Simulation summary

## tetragonal Li2CaBeN2 (P-42_1m, no. 113)
r2SCAN results
highest Γ-point phonon frequency without LO–TO splitting: 1247 1/cm
position of the strongest IR band: 1247 1/cm
strongest IR peak intensity normalized to the sum of all IR intensities: 29 %
IR intensity of the strongest mode: 1187 km/mol per formula unit
volume-normalised total infrared band strength: 56.22 km/mol per Å³

## LiScC2 (Immm)
r2SCAN results
highest Γ-point phonon frequency without LO–TO splitting: 1506 1/cm
lowest optic-mode frequency ω_opt,min: 197 1/cm
root mean square phonon frequency ω_rms: 534 1/cm

## tetragonal AlPS4 (I-4, no. 82)
r²SCAN+rVV10 results
highest Γ-point phonon frequency without LO–TO splitting: 550 1/cm
wavenumber of the most intense Raman band in the 120–400 cm⁻¹ region: 291 1/cm
Raman scattering efficiency of the strongest peak in the 120–400 cm⁻¹ range: 685.5 10⁻⁹ per cm and steradian
total Raman dS/dΩ (non-LO modes, 120–400 cm⁻¹): 1380.5 10⁻⁹ per cm and steradian
Raman area ratio A_peak/A_total (strongest peak within 120–400 cm⁻¹ over full spectrum): 31 %

## trigonal BiCl3 (P-3, no. 147)
r²SCAN+rVV10 results
highest Γ-point phonon frequency without LO–TO splitting: 275 1/cm
wavenumber of the most intense Raman band in the 120–400 cm⁻¹ region: 246 1/cm
Raman scattering efficiency of the strongest peak in the 120–400 cm⁻¹ range: 2174.5 10⁻⁹ per cm and steradian
total Raman dS/dΩ (non-LO modes, 120–400 cm⁻¹): 3229.7 10⁻⁹ per cm and steradian
Raman area ratio A_peak/A_total (strongest peak within 120–400 cm⁻¹ over full spectrum): 41 %

## trigonal K2TiF6 (P-3m1, no. 164)
r2SCAN results
highest Γ-point phonon frequency without LO–TO splitting: 605 1/cm
wavenumber of the most intense Raman band in the 120–400 cm⁻¹ region: 286 1/cm
Raman scattering efficiency of the strongest peak in the 120–400 cm⁻¹ range: 31.4 10⁻⁹ per cm and steradian
total Raman dS/dΩ (non-LO modes, 120–400 cm⁻¹): 54.4 10⁻⁹ per cm and steradian
Raman area ratio A_peak/A_total (strongest peak within 120–400 cm⁻¹ over full spectrum): 25 %
observed: highest zone-centre phonon 614 cm⁻¹ (trigonal, powder, Raman and INS)

## tetragonal SrMoO4
r2SCAN results
highest Γ-point phonon frequency without LO–TO splitting: 902 1/cm
wavenumber of the most intense Raman band in the 120–400 cm⁻¹ region: 326 1/cm
Raman scattering efficiency of the strongest peak in the 120–400 cm⁻¹ range: 148.5 10⁻⁹ per cm and steradian
total Raman dS/dΩ (non-LO modes, 120–400 cm⁻¹): 379.4 10⁻⁹ per cm and steradian
area fraction of the most intense Raman band in the 120–400 cm⁻¹ range among all bands above 50 cm⁻¹ (excluding longitudinal modes): 17 %
observed: highest zone-centre phonon 887 cm⁻¹ (powder, Raman)

## orthorhombic Li2PtH2 (Immm, no. 71)
r2SCAN results
highest Γ-point phonon frequency without LO–TO splitting: 2118 1/cm
lowest optic-mode frequency ω_opt,min: 286 1/cm
ν(H) for oscillation in unison with its own images: 1208 1/cm

## tetragonal NaLuW2O8 (I-4, no. 82)
r2SCAN results
highest Γ-point phonon frequency without LO–TO splitting: 922 1/cm
wavenumber of the most intense Raman band in the 120–400 cm⁻¹ region: 336 1/cm
Raman scattering efficiency of the strongest peak in the 120–400 cm⁻¹ range: 156.4 10⁻⁹ per cm and steradian
total Raman dS/dΩ (non-LO modes, 120–400 cm⁻¹): 406.5 10⁻⁹ per cm and steradian
Raman area ratio A_peak/A_total (strongest peak within 120–400 cm⁻¹ over full spectrum): 13 %

## orthorhombic Al2O2Se (Cmc2_1, no. 36)
r²SCAN+rVV10 results
highest Γ-point phonon frequency without LO–TO splitting: 729 1/cm
wavenumber of the most intense Raman band in the 120–400 cm⁻¹ region: 160 1/cm
Raman scattering efficiency of the strongest peak in the 120–400 cm⁻¹ range: 343.5 10⁻⁹ per cm and steradian
total Raman dS/dΩ (non-LO modes, 120–400 cm⁻¹): 733.7 10⁻⁹ per cm and steradian
Raman area ratio A_peak/A_total (strongest peak within 120–400 cm⁻¹ over full spectrum): 39 %

## trigonal RbKTeO3 (P-3, no. 147)
r2SCAN results
highest Γ-point phonon frequency without LO–TO splitting: 770 1/cm
wavenumber of the most intense Raman band in the 700–1400 cm⁻¹ region: 770 1/cm
Raman scattering efficiency of the strongest peak in the 700–1400 cm⁻¹ range: 125.7 10⁻⁹ per cm and steradian
total Raman dS/dΩ (non-LO modes, 700–1400 cm⁻¹): 180.6 10⁻⁹ per cm and steradian
Raman area ratio A_peak/A_total (strongest peak within 700–1400 cm⁻¹ over full spectrum): 42 %

## tetragonal Pb2PaO4Cl (P4/mmm, no. 123)
r²SCAN+rVV10 results
highest Γ-point phonon frequency without LO–TO splitting: 585 1/cm
wavenumber of the most intense Raman band in the 120–400 cm⁻¹ region: 130 1/cm
Raman scattering efficiency of the strongest peak in the 120–400 cm⁻¹ range: 465.2 10⁻⁹ per cm and steradian
total Raman dS/dΩ (non-LO modes, 120–400 cm⁻¹): 642.0 10⁻⁹ per cm and steradian
Raman area ratio A_peak/A_total (strongest peak within 120–400 cm⁻¹ over full spectrum): 30 %

## Cs2CdI2Cl2 (I4/mmm)
r²SCAN+rVV10 results
highest Γ-point phonon frequency without LO–TO splitting: 188 1/cm
strongest IR peak intensity normalized to the sum of all IR intensities: 35 %
IR intensity of the strongest mode: 244 km/mol per formula unit
volume-normalised total infrared band strength: 2.65 km/mol per Å³

## tetragonal DyRu2P2 (I4/mmm, no. 139)
r2SCAN results
highest Γ-point phonon frequency without LO–TO splitting: 420 1/cm
lowest optic-mode frequency ω_opt,min: 102 1/cm
root mean square phonon frequency ω_rms: 245 1/cm

## cubic CaN8 (Im-3m, no. 229)
r2SCAN results
highest Γ-point phonon frequency without LO–TO splitting: 2230 1/cm
lowest optic-mode frequency ω_opt,min: 83 1/cm
root mean square phonon frequency ω_rms: 825 1/cm

## rhombohedral LuRhF6 (R-3, no. 148)
r2SCAN results
highest Γ-point phonon frequency without LO–TO splitting: 615 1/cm
frequency ω of the phonon with the highest Raman intensity: 615 1/cm
Raman efficiency of the most intense line above 50 cm⁻¹: 104.0 10⁻⁹ per cm and steradian
total Raman scattering efficiency above 50 cm⁻¹ (excluding LO modes): 216.5 10⁻⁹ per cm and steradian
area of the strongest Raman peak normalized to the total area above 50 cm⁻¹ (LO phonons omitted): 48 %

## orthorhombic KNaRhH5 (Pmmm, no. 47)
r2SCAN results
highest Γ-point phonon frequency without LO–TO splitting: 1893 1/cm